With LDA, we obtain for ordered Zn₀.₆Hg₀.₄Te (space group R3m, #160) a formation enthalpy of -0.29 eV per atom.
With PBEsol, we obtain for ZrIr₂In (space group I4/mmm, #139) a mean density of states in a window of roughly ±0.2 eV centred on EF of 0.257 states/eV per atom, an average electron speed at the Fermi level of 8.065 10⁵ m/s, a Voigt–Reuss–Hill shear modulus of 95.04 GPa, a VRH Young's modulus of 248.6 GPa, an elastic constant C11 of 298.5 GPa and an elastic constant C12 of 160.4 GPa.
With HSE06, we obtain for Ag7Sn (space group Fm-3m) (+1.5% biaxial strain in the (111) plane, other dimensions held) a mean density of states in a window of roughly ±0.2 eV centred on EF of 0.266 states/eV per atom, an energy difference ΔE with respect to the unstrained lattice of 4.645 meV/atom and a mean biaxial stress (tension positive) of 2.564 GPa.
Calculations on Cr₂Pt₃ (space group I4/mmm, #139) with PET-OMat-S (machine-learned potential) yield an average volume per atom of 13.9 Å^3/atom.
With PBEsol, we obtain for PtAg₃ (space group Pm3̄m, #221) (at 4 GPa) a calculated band-gap energy of 0.00 eV.
With PBEsol, we obtain for BaSrZnP₂ (space group Cmc2₁, #36) a hole effective mass mh* harmonically averaged over directions of 0.338 m_e, a Voigt–Reuss–Hill shear modulus of 29.18 GPa, a VRH Young's modulus of 72.97 GPa, a Hill-averaged Poisson ratio of 0.250 and an aggregate compressional wave velocity VP of 4.400 km/s.
With PET-MAD-S 1.6 (machine-learned potential), we obtain for TiPd₂Sn (space group I4/mmm, #139) a B0 of 136 GPa.
Calculations on TaPd₂ (space group Immm, #71) (-2.25% biaxial strain in the (100) plane) with r2SCAN yield a lowest optical phonon frequency at Γ (imaginary shown as negative) of 122.2 cm^-1.
Calculations on CaNiZn (space group Imma) with r2SCAN+rVV10 yield a mean density of states in a window of roughly ±0.2 eV centred on EF of 0.596 states/eV per atom.
With evGW@r2SCAN, we obtain for MgZn₂O₃ (space group I4/mmm, #139) (at 4.5 GPa) (remark: doubtful: differences from other cells or methods may come from unequal k-meshes, smearings or other settings) a calculated direct band gap of 5.593 eV. As measured, MgZn2O3 (alloy, P63mc) has a band gap of 3.99 eV (film, optical transmission).
Calculations on FeCu₂Ga₄ (space group I4/mmm, #139) with HSE06 (remark: doubtful: a missing or small moment may come from starting with too little spin, or none) yield an average volume per atom of 14.1 Å^3/atom.
With PBEsol, we obtain for TaW₄ (space group I4/m, #87) a mean density of states in a window of roughly ±0.2 eV centred on EF of 0.373 states/eV per atom.
With PBEsol, we obtain for AgTaCl6 (space group R-3) (+0.75% biaxial strain in the (0001) plane) an average volume per atom of 24.4 Å^3/atom.
Calculations on Sc₂AsPO₆ (space group R3m, #160) with r2SCAN+D3(BJ)-ATM yield an ε(0) of 9.0.
Calculations on YMnCoGe₂ (space group F222, #22) with PBEsol yield a total magnetic moment per atom of 0.46 Bohr magnetons per atom.
With GW (G0W0@HSE06), we obtain for CdHgZn₂S₄ (space group Cm, #8) (-1.5% uniaxial strain along [010]) a calculated band-gap energy of 2.30 eV.
Calculations on W2VC3 (space group Cm) with PBEsol yield a B0 of 369 GPa.
Calculations on Al3PAs2 (space group I-4m2) with PET-OMat-S (machine-learned potential) yield a Voigt–Reuss–Hill shear modulus of 41.61 GPa, a VRH Young's modulus of 104.7 GPa, an elastic constant C11 of 136.2 GPa, an elastic constant C12 of 27.58 GPa, an elastic constant C13 of 52.66 GPa and an elastic constant C33 of 109.6 GPa.
Calculations on Hf4PdCu (space group P4/mmm) with PBEsol yield a formation enthalpy of -0.33 eV per atom.
Calculations on V8Cr3W (space group C2/m) with PBEsol yield an average volume per atom of 12.7 Å^3/atom.
With r2SCAN, we obtain for TiTaRe₂ (space group Pmmm, #47) a mean density of states in a window of roughly ±0.2 eV centred on EF of 0.486 states/eV per atom, an average electron speed at the Fermi level of 6.065 10⁵ m/s, an unscreened plasma energy averaged over polarisation directions of 6.262 eV and a product of resistivity and electron mean free path, averaged over directions of 10.01 10⁻¹⁶ Ω m².
Calculations on CuS2Cl (space group C2221) with rVV10 (remark: doubtful) yield a hole effective mass mh* harmonically averaged over directions of 1.250 m_e.
Calculations on Al₄AuCu (space group I422, #97) with PET-MAD-S 1.6 (machine-learned potential) yield an elastic constant C44 of 21.56 GPa, a Hill-averaged Poisson ratio of 0.366, an aggregate compressional wave velocity VP of 5.040 km/s, a polycrystalline shear wave velocity of 2.319 km/s and a Debye temperature derived from elastic moduli of 309.4 K.
Calculations on Al2Ga3P4Sb (space group R3m) with SevenNet-l3i5 (machine-learned potential) yield a B0 of 69 GPa.